Calculated properties

Crystal	Space group	System	Method	Remark	Result	observed
Au2Se3Si	No. 36	-	SCAN	-	hole mass (harmonic mean over directions) 0.714 m_e	-
K4Li2AlGaP4	I222	at 8 GPa	PBEsol	-	hole mass (harmonic mean over directions) 0.793 m_e	-
SrSiO3	Pm-3m	-	PBEsol	-	hole mass (harmonic mean over directions) 0.860 m_e	-
MoO6Pb3	No. 12	-2% (001) biaxial strain	r2SCAN	-	hole mass (harmonic mean over directions) 0.582 m_e; median energy of the optical transitions 4.655 eV; energy relative to the unstrained cell 5.490 meV/atom; mean in-plane stress, positive in tension -2.762 GPa	-
ordered PbS0.2Te0.8	No. 44	-	r2SCAN	doubtful	hole mass (harmonic mean over directions) 0.173 m_e	-
H2KO6RbS2	No. 1	uniaxial strain ∥ [001]: +3%	r2SCAN	doubtful	hole mass (harmonic mean over directions) 4.501 m_e	-
Br14C20N4	No. 2	at p = 3 GPa	HSE06+D3	doubtful	hole mass (harmonic mean over directions) 1.966 m_e	-
ordered In0.5Sc0.5N	No. 164	-	rev-vdW-DF2	-	hole mass (harmonic mean over directions) 0.239 m_e; shear modulus (Hill average) 59.08 GPa; Young's modulus (Hill average) 156.4 GPa; elastic constant C11 215.3 GPa; elastic constant C12 148.2 GPa	-
PtS6SnZr	No. 156	-	MVS	-	hole mass (harmonic mean over directions) 1.899 m_e	-
CsPbBr3 (cesium lead tribromide)	No. 127	-	TASK	-	hole mass (harmonic mean over directions) 0.282 m_e	CsPbBr3 (Pnma): hole mass = 0.24 m_e (single crystal, angle-resolved photoelectron spectroscopy)
r-boron nitride	-	under +3% shear between [1-100] and [11-20]	rVV10	doubtful	hole mass (harmonic mean over directions) 0.942 m_e	-
Ba2CaB2Se6	C2/m	-	GLLB-SC	-	hole mass (harmonic mean over directions) 0.657 m_e	-